DFT results

## LuGaAl in P-6m2
r2SCAN meta-GGA results
average volume per atom: 19.0 Å3/atom

## ScNiGa in No. 194
r2SCAN meta-GGA results
average volume per atom: 15.5 Å3/atom

## MoFeP in No. 189, no spin
r2SCAN meta-GGA results
average volume per atom: 12.0 Å3/atom

## Ba5Mn2Te2F10 in R-3m
r2SCAN+U results
average volume per atom: 22.9 Å3/atom

## BaSiO3 in P212121
DFT (PBE) results
average volume per atom: 16.6 Å3/atom

## Magnéli phase trivanadium pentoxide in No. 13
r2SCAN+U results
average volume per atom: 10.3 Å3/atom
experiment: volume 10.24 Å³/atom (diffraction)

## Sc4Pt7Ga6 in No. 229
DFT (PBEsol) results
average volume per atom: 16.1 Å3/atom

## ZnNi(CN)2 in No. 156
r2SCAN meta-GGA results
average volume per atom: 11.8 Å3/atom

## LiFeO2 in P4/mbm
r2SCAN+U results
average volume per atom: 11.2 Å3/atom

## CaScPd6Ge in No. 11
r2SCAN meta-GGA results
average volume per atom: 17.2 Å3/atom

## Er3V2B10 in No. 191
DFT (PBE) results
average volume per atom: 9.9 Å3/atom

## LiBaBi in No. 62
r2SCAN+rVV10 results
average volume per atom: 32.0 Å3/atom

## Ti4CrMn6Fe in No. 166
r2SCAN meta-GGA results
average volume per atom: 13.9 Å3/atom

## LiCuO2 in No. 12
r2SCAN+rVV10 results
average volume per atom: 9.1 Å3/atom

## LaMgCu2 in No. 194
r2SCAN meta-GGA results
average volume per atom: 20.9 Å3/atom

## KNaAu2S4 in No. 83
r2SCAN meta-GGA results
average volume per atom: 23.2 Å3/atom

## MnSbO3 in No. 62
r2SCAN+U results
average volume per atom: 12.2 Å3/atom

## Rb4Mn3F11 in No. 99
r2SCAN+U results
average volume per atom: 16.9 Å3/atom

## CuAlCl4 in Pc
r2SCAN+rVV10 results
average volume per atom: 23.4 Å3/atom
experiment: CuAlCl4 (Pna21): volume 25.06 Å³/atom (293 K, diffraction)

## Ca2YF7 in No. 15
r2SCAN meta-GGA results
average volume per atom: 12.7 Å3/atom

## strontium orthosilicate (Sr2SiO4) in No. 70, no spin
r2SCAN meta-GGA results
average volume per atom: 15.1 Å3/atom

## LuVO3 in No. 9
r2SCAN meta-GGA results
average volume per atom: 11.4 Å3/atom

## ZnBe(CO3)2 in I-42d
HSE06 hybrid DFT results
average volume per atom: 10.7 Å3/atom

## NaBaNbTcO6 in No. 216
r2SCAN meta-GGA results
average volume per atom: 12.7 Å3/atom

## Lu2HgTiO6 in R3
r2SCAN meta-GGA results
average volume per atom: 13.3 Å3/atom

## Ca2Ni3As4 in No. 99
r2SCAN meta-GGA results
average volume per atom: 17.6 Å3/atom

## NdRhSi in No. 109
r2SCAN meta-GGA results
average volume per atom: 20.9 Å3/atom

## Cs2GdCl5 in No. 63
r2SCAN+rVV10 results
average volume per atom: 36.7 Å3/atom

## Si4O7(OH)2 in C2/c
r2SCAN+rVV10 results
average volume per atom: 11.8 Å3/atom

## Cs2KCdCl5 in No. 26
r2SCAN+rVV10 results
average volume per atom: 33.7 Å3/atom

## tetragonal TiSnO3
r2SCAN+rVV10 results
average volume per atom: 12.9 Å3/atom

## KBCl4 in P63
DFT (PBE) results
average volume per atom: 31.3 Å3/atom